- Mn$_{11}$NiO$_{16}$ in P2: PBE+U length of lattice vector a 6.331 angstrom, unit-cell edge length b 8.174 angstrom, c lattice constant 6.365 angstrom, conventional-cell β 97.90 °
- N$_2$TaW in P3m1: r2SCAN length of lattice vector a 3.053 angstrom, c lattice constant 6.172 angstrom, ρ$_{calc}$ 13.09 g/cc, average nearest-neighbor distance ⟨d$_{NN}$⟩ 1.969 angstrom, shortest Ta–X distance (X in the first shell) 1.977 angstrom, maximum first-shell bond length around tantalum 2.073 angstrom
- AlFe$_2$O$_4$ spinel in Fd$\bar{3}$m, +1.5% biaxial strain in the (111) plane: PBEsol length of lattice vector a 8.301 angstrom, ρ$_{calc}$ 4.709 g/cc, average nearest-neighbor distance ⟨d$_{NN}$⟩ 1.876 angstrom, shortest O–X distance (X in the first shell) 1.794 angstrom, maximum first-shell bond length around oxygen 1.802 angstrom, lattice strain perpendicular to the (111) planes -1.485 %; vs observed: unstrained AlFe2O4 (Fd-3m): a = 8.31 Å (powder XRD)
- LaNaNbO$_6$Sc in C2/m, +3% uniaxial strain along [100]: r2SCAN length of lattice vector a 8.170 angstrom, unit-cell edge length b 7.976 angstrom, c lattice constant 7.973 angstrom, ρ$_{calc}$ 5.060 g/cc, average nearest-neighbor distance ⟨d$_{NN}$⟩ 2.095 angstrom, shortest Sc–X distance (X in the first shell) 2.067 angstrom
- CoMnNi$_6$ in Pmm2, +1.5% uniaxial strain along [001]: PBE length of lattice vector a 4.064 angstrom, unit-cell edge length b 4.989 angstrom, c lattice constant 4.428 angstrom, ρ$_{calc}$ 8.619 g/cc, average nearest-neighbor distance ⟨d$_{NN}$⟩ 2.467 angstrom, shortest Ni–X distance (X in the first shell) 2.432 angstrom
- K$_4$P$_2$Zn in R$\bar{3}$m, +4.5% biaxial strain in the (0001) plane: PBEsol length of lattice vector a 5.828 angstrom, c lattice constant 25.55 angstrom, ρ$_{calc}$ 1.880 g/cc, average nearest-neighbor distance ⟨d$_{NN}$⟩ 2.832 angstrom, shortest Zn–X distance (X in the first shell) 2.197 angstrom, maximum first-shell bond length around zinc 2.197 angstrom; vs observed: unstrained K4P2Zn (R-3m): a = 5.664, c = 26.101 Å (diffraction)
- 1T-Se$_2$Sn in P$\bar{3}$m1: rev-vdW-DF2 length of lattice vector a 3.866 angstrom, c lattice constant 6.088 angstrom, ρ$_{calc}$ 5.830 g/cc, average nearest-neighbor distance ⟨d$_{NN}$⟩ 2.746 angstrom; vs observed: a = 3.807, c = 6.128 Å (diffraction), density 6.01 g/cm³ (trigonal)
- GaAlN2 in P3m1, +1.6% biaxial strain in the (0001) plane: r2SCAN length of lattice vector a 3.197 angstrom, c lattice constant 15.15 angstrom, ρ$_{calc}$ 4.634 g/cc, average nearest-neighbor distance ⟨d$_{NN}$⟩ 1.921 angstrom, shortest Al–X distance (X in the first shell) 1.895 angstrom, maximum first-shell bond length around aluminum 1.929 angstrom
- Pb$_2$SSe$_3$Sn$_2$ in I4/mmm: r2SCAN length of lattice vector a 6.051 angstrom, c lattice constant 12.12 angstrom, ρ$_{calc}$ 6.889 g/cc, average nearest-neighbor distance ⟨d$_{NN}$⟩ 2.997 angstrom, shortest S–X distance (X in the first shell) 2.949 angstrom, maximum first-shell bond length around sulfur 3.025 angstrom
- Mn$_4$O$_3$S$_3$ in R32, +1.5% biaxial strain in the (0001) plane: PBE length of lattice vector a 5.578 angstrom, c lattice constant 14.98 angstrom, ρ$_{calc}$ 4.490 g/cc, average nearest-neighbor distance ⟨d$_{NN}$⟩ 2.114 angstrom, shortest Mn–X distance (X in the first shell) 2.023 angstrom, maximum first-shell bond length around manganese 2.251 angstrom
- InNbS$_4$ in P$\bar{6}$m2, +2.4% biaxial strain in the (0001) plane: PBE+D3(BJ) length of lattice vector a 3.482 angstrom, c lattice constant 11.47 angstrom, ρ$_{calc}$ 4.634 g/cc, average nearest-neighbor distance ⟨d$_{NN}$⟩ 2.551 angstrom, shortest Nb–X distance (X in the first shell) 2.504 angstrom, maximum first-shell bond length around niobium 2.504 angstrom
- HgMgTe$_3$Zn in P3m1, P3m1 order with 33% unlike pairs: PBEsol length of lattice vector a 4.487 angstrom, c lattice constant 10.97 angstrom, ρ$_{calc}$ 5.844 g/cc, average nearest-neighbor distance ⟨d$_{NN}$⟩ 2.709 angstrom
- W4S3Te5 in Pm: r²SCAN+D3(BJ) length of lattice vector a 6.005 angstrom, unit-cell edge length b 3.357 angstrom, c lattice constant 14.29 angstrom, ρ$_{calc}$ 8.504 g/cc, average nearest-neighbor distance ⟨d$_{NN}$⟩ 2.576 angstrom, conventional-cell β 95.03 °
- Er$_3$Fe$_2$Ge$_3$ in Cmcm: PBE length of lattice vector a 4.157 angstrom, unit-cell edge length b 10.59 angstrom, c lattice constant 13.76 angstrom
- MgO$_2$Zn in R$\bar{3}$m, -1.5% biaxial strain in the (0001) plane: PBE length of lattice vector a 2.997 angstrom, c lattice constant 14.94 angstrom, ρ$_{calc}$ 5.218 g/cc, average nearest-neighbor distance ⟨d$_{NN}$⟩ 2.119 angstrom, shortest Mg–X distance (X in the first shell) 2.107 angstrom, maximum first-shell bond length around magnesium 2.107 angstrom
- AsBiO$_6$Ru$_2$ in R3, -0.5% biaxial strain in the (0001) plane: PBEsol length of lattice vector a 5.598 angstrom, c lattice constant 12.72 angstrom, ρ$_{calc}$ 8.400 g/cc, average nearest-neighbor distance ⟨d$_{NN}$⟩ 2.033 angstrom, shortest As–X distance (X in the first shell) 2.002 angstrom, maximum first-shell bond length around arsenic 2.002 angstrom
- BiGeScTe$_4$ in I$\bar{4}$m2, +3% uniaxial strain along [001]: r2SCAN length of lattice vector a 6.064 angstrom, c lattice constant 12.43 angstrom, ρ$_{calc}$ 6.084 g/cc, average nearest-neighbor distance ⟨d$_{NN}$⟩ 2.985 angstrom, shortest Sc–X distance (X in the first shell) 2.933 angstrom, maximum first-shell bond length around scandium 3.033 angstrom
- GeMg$_2$N$_4$Si in Pc, -0.8% uniaxial strain along [100]: PBEsol length of lattice vector a 5.044 angstrom, unit-cell edge length b 6.569 angstrom, c lattice constant 5.385 angstrom, ρ$_{calc}$ 3.823 g/cc, average nearest-neighbor distance ⟨d$_{NN}$⟩ 1.856 angstrom, shortest N–X distance (X in the first shell) 1.747 angstrom
- pyrite-type MgTe2 in Pa-3, +0.75% biaxial strain in the (111) plane: PBE length of lattice vector a 7.130 angstrom, ρ$_{calc}$ 5.123 g/cc, average nearest-neighbor distance ⟨d$_{NN}$⟩ 2.856 angstrom, shortest Te–X distance (X in the first shell) 2.790 angstrom, maximum first-shell bond length around tellurium 2.993 angstrom, lattice strain perpendicular to the (111) planes -0.502 %; vs observed: unstrained MgTe2 (Pa-3): a = 7.025 Å (diffraction)
- SnTe$_4$W in P3m1, at 3 GPa: rev-vdW-DF2 length of lattice vector a 3.630 angstrom, c lattice constant 13.86 angstrom, ρ$_{calc}$ 8.535 g/cc, average nearest-neighbor distance ⟨d$_{NN}$⟩ 2.877 angstrom, shortest Sn–X distance (X in the first shell) 3.000 angstrom, maximum first-shell bond length around tin 3.008 angstrom
- Ga$_3$Ni$_{12}$V in P4/mmm: PBE length of lattice vector a 3.570 angstrom, c lattice constant 14.23 angstrom
- ClCsGeI$_2$ in Pmm2: PBEsol length of lattice vector a 5.828 angstrom, unit-cell edge length b 8.004 angstrom, c lattice constant 8.056 angstrom, ρ$_{calc}$ 4.372 g/cc, average nearest-neighbor distance ⟨d$_{NN}$⟩ 2.899 angstrom
- La2NiO4 in I4/mmm: PBEsol length of lattice vector a 3.755 angstrom, c lattice constant 12.80 angstrom, ρ$_{calc}$ 7.368 g/cc, average nearest-neighbor distance ⟨d$_{NN}$⟩ 2.133 angstrom; vs observed: a = 3.855, c = 12.652 Å (K2MgF4 type); La2NiO4 (Fmmm): density 7.02 g/cm³ (powder, 298 K, from literature cell parameters, X-ray density)
- BrClCs$_2$ in P4mm, -1.5% biaxial strain in the (001) plane: PBE length of lattice vector a 4.229 angstrom, c lattice constant 25.96 angstrom, ρ$_{calc}$ 4.091 g/cc, average nearest-neighbor distance ⟨d$_{NN}$⟩ 3.676 angstrom, shortest Br–X distance (X in the first shell) 3.730 angstrom, maximum first-shell bond length around bromine 3.735 angstrom
- CoCu$_5$Ni$_4$ in P$\bar{6}$m2: PBEsol (remark: doubtful) length of lattice vector a 2.461 angstrom, c lattice constant 20.52 angstrom, ρ$_{calc}$ 9.434 g/cc, average nearest-neighbor distance ⟨d$_{NN}$⟩ 2.461 angstrom
- AuO$_2$Sb in R$\bar{3}$m, at 10 GPa: PBEsol length of lattice vector a 3.418 angstrom, c lattice constant 18.49 angstrom, ρ$_{calc}$ 9.335 g/cc, average nearest-neighbor distance ⟨d$_{NN}$⟩ 2.053 angstrom, shortest O–X distance (X in the first shell) 1.984 angstrom, maximum first-shell bond length around oxygen 1.984 angstrom
- CoMoSi in F$\bar{4}$3m: PBE length of lattice vector a 5.546 angstrom, ρ$_{calc}$ 7.124 g/cc, average nearest-neighbor distance ⟨d$_{NN}$⟩ 2.402 angstrom
- Cs2HgGeBr6 in P4/mmm, -2% biaxial strain in the (001) plane: PBEsol length of lattice vector a 5.375 angstrom, c lattice constant 22.53 angstrom, ρ$_{calc}$ 5.196 g/cc, average nearest-neighbor distance ⟨d$_{NN}$⟩ 2.913 angstrom, shortest Hg–X distance (X in the first shell) 2.692 angstrom, maximum first-shell bond length around mercury 3.027 angstrom
- GaBNSb in Pmm2, at 6 GPa: rev-vdW-DF2 length of lattice vector a 2.670 angstrom, unit-cell edge length b 3.004 angstrom, c lattice constant 7.482 angstrom, ρ$_{calc}$ 5.987 g/cc, average nearest-neighbor distance ⟨d$_{NN}$⟩ 1.909 angstrom, shortest Sb–X distance (X in the first shell) 2.530 angstrom
- orthorhombic Br$_3$CsPb: r2SCAN length of lattice vector a 9.849 angstrom, unit-cell edge length b 4.610 angstrom, c lattice constant 16.95 angstrom, ρ$_{calc}$ 5.004 g/cc, average nearest-neighbor distance ⟨d$_{NN}$⟩ 3.117 angstrom; vs observed: a = 8.244, b = 11.735, c = 8.198 Å (293 K, diffraction, on the paper's own axes), density 4.86 g/cm³ (orthorhombic)
- S$_4$Se$_4$Sn$_3$Ti in C2/m, +3% biaxial strain in the (010) plane: r2SCAN length of lattice vector a 13.11 angstrom, unit-cell edge length b 7.363 angstrom, c lattice constant 7.736 angstrom, ρ$_{calc}$ 4.579 g/cc, average nearest-neighbor distance ⟨d$_{NN}$⟩ 2.575 angstrom, shortest S–X distance (X in the first shell) 2.477 angstrom
- Cd4Se3Te in P3m1, +1.2% biaxial strain in the (0001) plane: PBE length of lattice vector a 4.514 angstrom, c lattice constant 14.43 angstrom, ρ$_{calc}$ 5.309 g/cc, average nearest-neighbor distance ⟨d$_{NN}$⟩ 2.713 angstrom, shortest Se–X distance (X in the first shell) 2.688 angstrom, maximum first-shell bond length around selenium 2.728 angstrom